DFT results

CdHgZnS3 (P3m1), (11-20) surface, 4.0 Å film / DFT (PBE) / calculated band gap: 2.0 eV
VSnTe$_{4}$ (No. 10) / r2SCAN+rVV10 / density of states within about 0.4 eV of the Fermi level: 0.636 states/eV per atom / largest spin moment on one atom: 1.721 μB
BiSbTe$_{3}$, atomically thin sheet / HSE06@PBE (remark: doubtful) / electron affinity: 4.0 eV
PbSnSe2Te (R3m) / rev-vdW-DF2 / formation energy: -0.3 eV/atom
FeBiSbTe$_{4}$ (No. 160), atomically thin sheet, number of layers: 2 / rev-vdW-DF2 / mean distance to the nearest neighbour: 2.931 Å / height between the outermost atoms: 24.28 Å / mean spacing of the layers: 13.59 Å
CuPt-ordered AlGaAs$_{2}$ / HSE06@PBE / calculated band gap: 1.3 eV
In2Ga3AlSbAs5 (Cm), Cd substituting for In (next to 2 As and 2 Sb), 1 in 6 / PBE+D3(BJ) (remark: doubtful: it includes the strain energy of another functional's geometry) / substitution energy: 0.2 eV
CsYAg$_{8}$(0 1 0) slab (No. 12), 9.4 Å thin film / DFT (PBE) / surface energy: 0.5 J/m2
HZO (No. 7), neutral oxygen vacancy (site 1 of 4), 24-atom simulation cell, with respect to the elemental phases / DFT (PBE) (remark: doubtful: it includes the strain energy of another functional's geometry) / formation energy: 6.2 eV
Al4As3P (P-43m) / GFN1-xTB (tight binding) / volume: 22 Å³/atom
CaMnAsBi (No. 119), manganese-site nickel, 1 in every 10, with +3% equibiaxial strain parallel to (001) in the ordered crystal's frame / HSE06 hybrid DFT / largest spin moment on one atom: 4.250 μB
Ga$_{4}$Te$_{3}$Se (No. 156), tellurium-site phosphorus (site 2 of 3), 1 of 12 replaced / DFT-LDA / calculated widest gap near the Fermi level: 0.282 eV / calculated gap between filled and empty levels: 0.000 eV
MnNiTe$_{2}$(11$\bar{2}$0) slab (No. 166), 3.8 Å thin film / DFT (PBEsol) (remark: doubtful) / net magnetic moment: 0.8 μB/atom
Hf2TiCN2 (Imm2), neutral Hf-on-Ti antisite, 30-atom cell, from the pure elements / PET-MAD-S 1.6 (machine-learned potential) / formation energy: 0.0 eV
Ga$_{5}$AlN$_{6}$(10$\bar{1}$0) slab (No. 157), 4.8 Å thin film / r2SCAN meta-GGA / mean distance to the nearest neighbour: 1.861 Å / distance between the film's outermost nuclei: 3.243 Å / shortest distance between two atoms: 1.841 Å
B20 nickel monosilicide / DFT-LDA (remark: doubtful: it includes the strain energy of another functional's geometry) / formation energy: -0.5 eV/atom; vs experimental value: NiSi (Pnma): formation enthalpy -20.6 kcal/mol (298 K)
B1 silver chloride(1 1 0) slab, 3.8 Å thin film / DFT (PBE) (remark: doubtful: it includes the strain energy of another functional's geometry) / surface energy: 0.2 J/m2
CuAgIn$_{2}$S$_{4}$ (No. 115), neutral indium-on-copper antisite, 32-atom simulation cell, with respect to the elemental phases / DFT-LDA (remark: doubtful: it includes the strain energy of another functional's geometry) / formation energy: 1.4 eV
CaHg (Cmmm), neutral Ca vacancy, under +1% of biaxial strain in the (110) plane, 32-atom cell / DFT (PBEsol) / mean outward shift of the defect site's first shell of neighbours: 0.036 Å / largest shift of a host atom: 0.084 Å
cubic aluminum nitride (No. 216) / DFT (PBE) / bulk modulus: 192 GPa; vs experimental value: AlN (hexagonal, P63mc): bulk modulus 207.9 GPa
GeSb2SeTe3 (R3m) / rVV10 / calculated smallest direct gap: 0.450 eV
Mn3Zn2Al (P4/mmm), (110) surface, 7.8 Å film / DFT (PBE) / density of states within about 0.2 eV of the Fermi level: 0.899 states/eV per atom / spin polarisation near the Fermi level: -33.02 % / largest spin moment on one atom: 3.538 μB
VF2 (P42/mnm), C substituting for F, under +0.5% of biaxial strain in the (001) plane, 1 in 16 / DFT (PBEsol) / lattice constant a: 4.756 Å / lattice constant c: 3.159 Å / mean distance from the doped site to its 3 nearest neighbours: 1.880 Å / change in volume per atom: -2.212 %
Zn2Mn3O8 (P63mc), Al substituting for Zn (6-fold site), 1 in 4 / DFT (PBEsol) / substitution energy: -4.0 eV
1T-PtSSe, atomically thin sheet, number of layers: 2 / DFT (PBEsol) (remark: doubtful) / ionization energy: 5.7 eV
KNaSe (No. 62) / MACE-MPA-0 (machine-learned potential) / volume: 29 Å³/atom; vs experimental value: volume 28.00 Å³/atom (diffraction)
CoPdGeSi (No. 99) / DFT-LDA (remark: doubtful) / density of states within about 0.2 eV of the Fermi level: 0.521 states/eV per atom
Ti$_{2}$SiGe$_{3}$(1 0 0) slab (No. 5), 8.7 Å thin film / DFT (PBE) / mean distance to the nearest neighbour: 2.577 Å / distance between the film's outermost nuclei: 7.016 Å / shortest distance between two atoms: 2.540 Å
sodium telluride(3 1 1) slab (No. 225), 8.7 Å thin film / HSE06@PBE / electron affinity: 2.4 eV
δ-CsPbI3 (Pnma), (010) surface, 9.5 Å film / DFT (PBEsol) / ionization energy: 5.7 eV; vs experimental value: CsPbI3 (orthorhombic perovskite, Pnma): ionisation energy 6.25 eV (film, UPS with fitted band onset)
ScGa (Pm-3m), (110) surface, 4.7 Å film / DFT (PBE) / density of states within about 0.2 eV of the Fermi level: 1.043 states/eV per atom
TaW2MoN4 (P3m1), (11-20) surface, 4.3 Å film / PET-MAD-S 1.6 (machine-learned potential) / surface energy: 2.6 J/m2